CoCu2 (space group I4/mmm); DFT (PBEsol); lattice parameter along the a axis 2.459 Å; c-axis length 11.03 Å; density 9.265 g cm⁻³; mean distance to the closest neighbouring atom 2.459 Å; d_min(Co–first shell) 2.459 Å; longest center-to-vertex distance in the Co coordination polyhedron 2.520 Å
HfZr5N6 (space group P2/m), -1.2% (001) biaxial strain; DFT (PBEsol); lattice parameter along the a axis 5.500 Å; unit cell dimension b 3.173 Å; c-axis length 7.949 Å; density 8.602 g cm⁻³; mean distance to the closest neighbouring atom 2.248 Å; d_min(Zr–first shell) 2.256 Å
W8CoNiSi2 (space group P422), -1.5% (001) biaxial strain; DFT (PBEsol); lattice parameter along the a axis 5.817 Å; c-axis length 4.893 Å; density 16.49 g cm⁻³; mean distance to the closest neighbouring atom 2.474 Å; d_min(Co–first shell) 2.447 Å; longest center-to-vertex distance in the Co coordination polyhedron 2.488 Å
rhombohedral GeTe, +1.5% strain applied along the [11-20] axis; DFT (PBEsol); lattice parameter along the a axis 4.168 Å; c-axis length 10.41 Å; density 6.311 g cm⁻³; mean distance to the closest neighbouring atom 2.821 Å; d_min(Ge–first shell) 2.821 Å; longest center-to-vertex distance in the Ge coordination polyhedron 3.134 Å; vs measured: unstrained GeTe (R3m): density = 6.14 g/cm³; unstrained GeTe (rhombohedral, R3m): a = 4.156, c = 10.663 Å
BaSi2 (space group P6/mmm); DFT (PBEsol); lattice parameter along the a axis 4.091 Å; c-axis length 5.003 Å; density 4.431 g cm⁻³; mean distance to the closest neighbouring atom 2.721 Å; vs measured: a = 4.39, c = 4.83 Å (diffraction); BaSi2 (orthorhombic BaSi2 type, Pnma): density = 3.68 g/cm³
W4SSe6Te (space group Cm), -1.5% (100) biaxial strain; r2SCAN+D3(BJ); lattice parameter along the a axis 27.13 Å; unit cell dimension b 3.262 Å; c-axis length 5.644 Å; density 9.306 g cm⁻³; mean distance to the closest neighbouring atom 2.506 Å; d_min(W–first shell) 2.397 Å
SnAsGe2 (space group Pmm2), pressure: 2 GPa; DFT (PBEsol); lattice parameter along the a axis 5.316 Å; unit cell dimension b 5.341 Å; c-axis length 2.860 Å; density 6.931 g cm⁻³; mean distance to the closest neighbouring atom 2.733 Å; d_min(Ge–first shell) 2.710 Å
Sr2PbTiO6 (space group P4/mmm); DFT (PBEsol); lattice parameter along the a axis 5.719 Å; c-axis length 4.091 Å; density 6.531 g cm⁻³; mean distance to the closest neighbouring atom 2.146 Å; minimum nearest-neighbour distance for Pb 2.046 Å
TiVMnFe (space group P4mm), at 2.5 GPa; DFT (PBEsol); lattice parameter along the a axis 2.871 Å; c-axis length 5.767 Å; density 7.324 g cm⁻³; mean distance to the closest neighbouring atom 2.469 Å; d_min(Fe–first shell) 2.479 Å; longest center-to-vertex distance in the Fe coordination polyhedron 2.989 Å
21R-ZnS (space group R3m); DFT (PBE); lattice parameter along the a axis 3.848 Å; c-axis length 66.14 Å; density 4.006 g cm⁻³; mean distance to the closest neighbouring atom 2.358 Å; vs measured: a = 3.82, c = 65.52 Å (21R); ZnS (phase not stated): density = 4.08 g/cm³ (CVD material)
VSnS2Se2 (space group P3m1), -1% biaxial strain in the (0001) plane; PBE+D3(BJ); lattice parameter along the a axis 3.513 Å; c-axis length 11.86 Å; density 5.131 g cm⁻³; mean distance to the closest neighbouring atom 2.511 Å; d_min(S–first shell) 2.387 Å; longest center-to-vertex distance in the S coordination polyhedron 2.547 Å
Co3NiGe4 (space group R3), -0.8% (0001) biaxial strain; DFT (PBEsol); lattice parameter along the a axis 6.426 Å; c-axis length 8.014 Å; density 9.142 g cm⁻³; mean distance to the closest neighbouring atom 2.362 Å; d_min(Co–first shell) 2.354 Å; longest center-to-vertex distance in the Co coordination polyhedron 2.826 Å